We ran non-SCC DFTB+LJ (tight binding) on 3R-MoS2 (space group R3m) and found that its calculated direct band gap is 1.956 eV.
When the (110) surface of CsCl-type CsH (space group Pm-3m) (13.6 Å film) is calculated with PBE, the calculated direct band gap is 2.597 eV. In the lab, CsH (Fm-3m) shows a band gap of 4.4 eV (at zero pressure).
We ran PBEsol on SnMg4SiO8 (space group F-43m) (remark: doubtful: two programs disagree under PBEsol) and found that its mh* (harmonic average over directions) is 3.746 m0.
We ran HSE06 on a (11-20)-oriented BiNaS2 surface (space group R-3m) (4.0 Å thick) and found that its calculated direct band gap is 3.366 eV. As measured, BiNaS2 (alloy, Fm-3m) has a band gap of 1.4 eV (nanostructure, optical absorption).
We ran PBEsol on a (100)-oriented TiSi surface (space group Cmmm) (10.8 Å thick) and found that its work function Φ is 3.91 eV.
We ran HSE06 on a two-dimensional (2D) nanosheet of BiSb3Te6 (space group Pm) (1 monolayer) and found that its EA is 4.13 eV.
When Fe substituting for Ir (Fe_Ir) in Zn11Ir2 (space group I-43m) (1 out of 4) is calculated with PBEsol, the substitution energy is 0.94 eV.
We ran LDA on a (100)-oriented TiWO4 surface (space group Pmma) (5.9 Å thick) and found that its N(E) within ~0.2 eV of EF is 0.183 states/eV per atom.
We ran revPBE on a (110)-oriented NiSi2 surface (space group Fm-3m) (9.6 Å thick) and found that its N(E) within ~0.2 eV of EF is 0.330 states/eV per atom.
When KMo2AgC2 (space group P-6m2) is calculated with PBE, the cell parameter a is 3.157 Å and the c lattice constant is 10.98 Å.
When a (010)-oriented GeSiO4 surface (space group Cmmm) (12.3 Å thick) is calculated with PBE, the E_vac − E_VBM is 7.76 eV.
When a (010)-oriented VSi surface (space group Amm2) (7.5 Å thick) is calculated with PBE, the N(E) within ~0.2 eV of EF is 0.704 states/eV per atom.